Simulation summary

hexagonal InBN₂ (space group No. 189)
functional: r2SCAN+rVV10
mass per unit volume: 5.228 g/cm^3
average distance from each atom to its closest neighbor: 1.630 Å
lattice parameter along the a axis: 5.251 Å
c-axis length: 6.131 Å
mean distance between the indium site and the 3 closest atoms: 2.029 Å

tetragonal PbTiO3 (space group P4mm)
functional: GLLB-SC
computed Eg (direct): 3.982 eV

tetragonal SrBi₂Ta₂O₉, at 6 GPa
functional: r2SCAN
average electron effective mass: 0.44 mₑ

VSTe, sheet
functional: RPBE
largest local magnetic moment (spin contribution): 1.171 μ_B

L10 PdFe (space group No. 123)
functional: MACE-MPA-0 (machine-learned potential)
cell volume per atom: 14.0 Å^3/atom

tetragonal Ga₂PSb (space group No. 115), on the lattice of Ga2AsSb
functional: PET-OMAD-S (machine-learned potential)
remark: without LO-TO splitting
highest Γ-point phonon frequency: 295 cm⁻¹

monoclinic MnAu₂F₈ (space group No. 14)
functional: PBE+U
total magnetic moment per atom: 0.00 μB/atom

tetragonal GeSiO₄ (space group No. 82), +1.5% biaxial strain in the (110) plane
functional: PBE
strain energy per atom: 1.351 meV per atom
average of the two in-plane principal stresses (tension taken as positive): 1.069 GPa

monoclinic Pb₆S₅Se (space group No. 12)
functional: r2SCAN
cell volume per atom: 27.1 Å^3/atom

hexagonal HfOsSi (space group No. 189)
functional: PET-OMAD-S (machine-learned potential)
cell volume per atom: 15.4 Å^3/atom

rhombohedral NiI₂ (space group No. 166), at 3 GPa
functional: rev-vdW-DF2
cell volume per atom: 25.7 Å^3/atom

Mg3Cd3SeTe5 (space group P3m1)
functional: GLLB-SC
average electron effective mass: 0.17 mₑ

AlSb (space group F-43m)
functional: PBE
remark: doubtful: it includes the strain energy of another functional's geometry
E_f: -0.18 eV per atom
measured: formation enthalpy -12.44 kcal/mol, or -0.2697 eV/atom (sphalerite, 298 K, extrapolated from 800 K with constant ΔCp, solid-electrolyte emf)

cubic BaMgFeH₆ (space group No. 216)
functional: PBEsol
remark: without LO-TO splitting
highest Γ-point phonon frequency: 1695 cm⁻¹

monoclinic CuCrO₂ (space group No. 12), on the lattice of PdCrO2
functional: AM05
computed band gap: 0.87 eV
measured: unstrained CuCrO2 (R-3m): band gap 3.2 eV

trigonal Pb₃SSeTe (space group No. 156)
functional: LDA
cell volume per atom: 28.0 Å^3/atom

tetragonal PbSnO₃ (space group No. 99)
functional: PET-OMAD-S (machine-learned potential)
lowest Γ-point phonon frequency excluding acoustic modes (imaginary reported as negative): -63.55 cm⁻¹

AlB2-type ThAl₂, -1.2% uniaxial strain along [0001]
functional: PBEsol
cell volume per atom: 22.7 Å^3/atom
measured: unstrained ThAl2 (P6/mmm): volume 23.13 Å³/atom (diffraction)

Re2SSe3, sheet
functional: CHGNet 0.3.0 (machine-learned potential)
remark: doubtful: the cells may differ in a second way, such as a distortion that only some of them made, so their differences needn't come from the stated change
average in-plane Young's modulus Y2D: 21.07 N/m

3R-MoS2 (space group R3m)
functional: HSE06
computed Eg (direct): 2.205 eV

Zr3HfO8 (space group Pmmm)
functional: PBEsol
cell volume per atom: 10.8 Å^3/atom

Hg2SSe (space group R-3m), on the lattice of Pb2SSe
functional: PBE
elastic modulus C44: -1.70 GPa

trigonal Pt₂Al₃ (space group No. 164), -1.6% biaxial strain in the (0001) plane
functional: PBEsol
strain perpendicular to the (0001) plane: 1.331 %

YSc2Ga2N5 (space group I4mm)
functional: PET-MAD-S 1.6 (machine-learned potential)
E_f: -1.25 eV per atom

tetragonal CaPbHf₂O₆ (space group No. 123)
functional: MACE-MPA-0 (machine-learned potential)
compression modulus: 170 GPa

hexagonal SnPF (space group No. 187)
functional: WC
remark: without LO-TO splitting
highest Γ-point phonon frequency: 290 cm⁻¹

tetragonal TeSe₃ (space group No. 123)
functional: LAK
remark: doubtful: it includes the strain energy of another functional's geometry
energy relative to the Cmmm ordering: 57.09 meV per atom

trigonal Mo₂SSe₃ (space group No. 156), +2% biaxial strain in the (0001) plane
functional: LDA
harmonic mean of the directional hole effective masses: 0.809 mₑ
strain energy per atom: 11.54 meV per atom
average of the two in-plane principal stresses (tension taken as positive): 4.732 GPa

monoclinic Al₅InGa₂Sb₂As₆ (space group No. 6), -1% uniaxial strain along [010]
functional: MACE-MPA-0 (machine-learned potential)
strain energy per atom: 0.602 meV per atom
uniaxial tensile stress (negative in compression): -0.760 GPa

trigonal YLuO₃ (space group No. 164)
functional: PBEsol
remark: without LO-TO splitting
highest Γ-point phonon frequency: 558 cm⁻¹

Fe7Pt8Ni (space group Cmmm), -3% biaxial strain in the (001) plane, other dimensions held
functional: EAM (force field)
strain energy per atom: 34.91 meV per atom
average of the two in-plane principal stresses (tension taken as positive): -15.33 GPa

tetragonal Sr₂SnTiO₆ (space group No. 87)
functional: MACE-MPA-0 (machine-learned potential)
cell volume per atom: 12.9 Å^3/atom